First-principles data

HSE06 hybrid DFT run on InFeIr2 (Fm-3m) finished: density of states within about 0.2 eV of the Fermi level = 0.309 states/eV per atom, spin polarisation near the Fermi level = 33.22 %, largest spin moment on one atom = 3.646 μB
r²SCAN+D3(BJ) run on orthorhombic silver(II) fluoride (Immm, No. 71), biaxially strained by +1.5% in the (010) plane finished: volume = 13.8 Å³/atom; vs measured: unstrained AgF2 (Pbca): volume = 13.80 Å³/atom (diffraction)
SCAN run on trigonal SiGe3 (P3m1, No. 156), biaxially strained by +1.5% in the (0001) plane finished: volume = 22.7 Å³/atom
HSE06 hybrid DFT run on MnAlSbS (R3m) (remark: not the ground state) finished: largest spin moment on one atom = 4.531 μB
HSE06 hybrid DFT run on cubic KVCl6 (F-43m, No. 216), -1% uniaxial deformation along [111] (remark: doubtful) finished: hole mass (harmonic mean over directions) = 1.847 m_e
r2SCAN meta-GGA run on monoclinic ZrTi3Ni4In2Sb2 (C2, No. 5) finished: hole mass (harmonic mean over directions) = 0.854 m_e
r2SCAN meta-GGA run on tetragonal Pt5Sn2 (P4/mmm, No. 123), -1% uniaxial deformation along [110] finished: density of states within about 0.2 eV of the Fermi level = 0.196 states/eV per atom, energy relative to the unstrained cell = 1.166 meV/atom, uniaxial stress, positive in tension = -2.193 GPa
PBEsol+D3 run on tetragonal carbon disulfide (P42/mnm, No. 136) finished: volume = 24.6 Å³/atom
DFT (PBEsol) run on orthorhombic ZrTi5O8 (Cmmm, No. 65) finished: volume = 10.1 Å³/atom
r2SCAN meta-GGA run on HgGaSbSe (R3m) finished: density = 6.703 g/cm³, mean distance to the nearest neighbour = 2.560 Å, lattice constant a = 4.348 Å, lattice constant c = 21.38 Å, mean distance from the Se site to its 4 nearest neighbours = 2.671 Å
DFT (PBEsol) run on orthorhombic Co5PdAl6 (Cmmm, No. 65), +0.5% uniaxial deformation along [010] finished: net magnetic moment = 0.11 μB/atom
r2SCAN meta-GGA run on hexagonal SrAlGe (P-6m2, No. 187) (remark: without LO-TO splitting) finished: highest zone-center phonon frequency = 362 cm-1
r2SCAN meta-GGA run on Sr2YFe3O9 (P-3m1) finished: formation energy = -2.42 eV/atom
PET-OMat-S (machine-learned potential) run on Ta2Ru5Co (P4/mmm) (remark: without LO-TO splitting) finished: highest zone-center phonon frequency = 202 cm-1
DD-r²SCANH run on rhombohedral cesium hexafluorotantalate (R-3m, No. 166) finished: calculated band gap = 12.41 eV
r²SCAN+D3(BJ) run on monoclinic SbS2 (C2/m, No. 12), biaxially strained by -1.5% in the (001) plane finished: volume = 23.6 Å³/atom
DFT (PBEsol) run on tetragonal CaPdBN (P4/nmm, No. 129) finished: volume = 13.2 Å³/atom
HSE06 hybrid DFT run on rhombohedral Zr3NO (R-3, No. 148), +3.38% [1-100]/[0001] shear strain finished: calculated band gap = 0.00 eV
PET-OMat-S (machine-learned potential) run on rhombohedral In2Sn5 (R-3m, No. 166) finished: formation energy = 0.02 eV/atom
rVV10 run on monoclinic C6H11Cl3O2 (P21/c, No. 14), P = 2 GPa finished: volume = 9.0 Å³/atom; vs measured: C6H11Cl3O2 (P21/c) at ambient pressure: volume = 11.32 Å³/atom (223 K, diffraction)
DFT (PBEsol) run on L10 MnPd (P4/mmm, No. 123) (remark: not the ground state) finished: mean Fermi velocity = 5.105 10⁵ m/s, spin polarisation near the Fermi level = -47.81 %, largest spin moment on one atom = 3.893 μB; vs measured: MnPd (CuAuI type, P4/mmm): ordered moment = 4.4 μB (for Mn, 298 K, neutron diffraction)
HSE06 hybrid DFT run on BeMn3Te4 (P-4m2) finished: net magnetic moment = 0.00 μB/atom
DFT (PBEsol) run on Fe6Si (R-3m) finished: lattice constant a = 3.918 Å, lattice constant c = 16.96 Å, density = 8.022 g/cm³, mean distance to the nearest neighbour = 2.391 Å, longest distance from Fe to its first shell of neighbours = 2.452 Å
HSE06 hybrid DFT run on orthorhombic titanium orthosilicate (Cmmm, No. 65) finished: density = 4.294 g/cm³, mean distance to the nearest neighbour = 1.819 Å, lattice constant a = 6.198 Å, lattice constant b = 6.274 Å, lattice constant c = 2.784 Å, mean distance from the Ti site to its 6 nearest neighbours = 1.932 Å
HSE06 hybrid DFT run on trigonal BaMg2P2O8 (P-3, No. 147), biaxially strained by -2% in the (0001) plane finished: volume = 15.0 Å³/atom
PET-OMat-S (machine-learned potential) run on tetragonal Mg2Sc2Au (I4/mmm, No. 139) finished: volume = 21.9 Å³/atom
DFT (PBEsol) run on rhombohedral SrCr4Se8 (R-3m, No. 166), NSP calculation finished: density of states within about 0.4 eV of the Fermi level = 1.242 states/eV per atom, energy relative to the ferromagnetic start = 576.0 meV per Cr atom
DFT (PBEsol) run on tetragonal Cs2InF5 (P4/mmm, No. 123), biaxially strained by -0.75% in the (001) plane finished: energy relative to the unstrained cell = 0.325 meV/atom, mean in-plane stress, positive in tension = -0.250 GPa
rMS-RPBEl run on tetragonal Sr5Bi2OTe (P4/mmm, No. 123), P = 1.5 GPa finished: calculated band gap = 0.93 eV
r²SCAN+D3(BJ)-ATM run on C6H11NO2 (P-1), +0.5% uniaxial strain along [010] finished: energy relative to the unstrained cell = 0.017 meV/atom
TPSS run on cubic nickel (Fm-3m, No. 225), +1.5% uniaxial deformation along [111] finished: density of states within about 0.2 eV of the Fermi level = 1.538 states/eV per atom, mean Fermi velocity = 2.929 10⁵ m/s, spin polarisation near the Fermi level = -78.91 %, largest spin moment on one atom = 0.659 μB, energy relative to the unstrained cell = 2.339 meV/atom, uniaxial stress, positive in tension = 5.280 GPa; vs measured: unstrained Ni (fcc, Fm-3m): ordered moment = 0.6 μB (for Ni, 0 K, neutron diffraction)
TASK run on monoclinic hafnium trisulfide (P21/m, No. 11) finished: calculated smallest direct gap = 1.971 eV; vs measured: HfS3 (monoclinic ZrSe3-type, P21/m): smallest direct gap = 2.3 eV (nanostructure, UV-vis-NIR absorption)